DFT results

- Ta<sub>3</sub>MoSi<sub>2</sub>C<sub>6</sub> in P3m1, neutral vacancy on the Ta sublattice (site 1 of 3), 48-atom cell: r²SCAN density of states within about 0.4 eV of the Fermi level 0.379 states/eV per atom
- CsK2CdF5 in Immm, (010) surface, 9.6 Å film: GGA-PBEsol electron affinity 3.20 eV
- Y<sub>5</sub>Sc<sub>4</sub>Rh<sub>4</sub>(101) in I4/m, 11.8 Å film: r2SCAN+rVV10+SOC density of states within about 0.2 eV of the Fermi level 0.816 states/eV per atom
- HfTi<sub>2</sub>N<sub>3</sub> in C2/m: AM05 density of states within about 0.4 eV of the Fermi level 0.394 states/eV per atom
- Y<sub>5</sub>Cu<sub>4</sub>Al in P4/mmm: r²SCAN volume 21.3 Å³/atom
- NiPd<sub>5</sub>C<sub>2</sub> in C2: PET-OMat-S (machine-learned potential) volume 12.9 Å³/atom
- LaPt<sub>2</sub>ZnSi(100) in P4/nmm, 6.3 Å film: r2SCAN+SOC (remark: doubtful: it includes the strain energy of another functional's geometry) surface energy 1.20 J/m2
- CaAl<sub>2</sub>O<sub>4</sub> in P2<sub>1</sub>/m: SevenNet-0+D3(BJ) (machine-learned potential) volume 10.4 Å³/atom; vs observed: CaAl2O4 (P21/c): volume 12.76 Å³/atom (diffraction)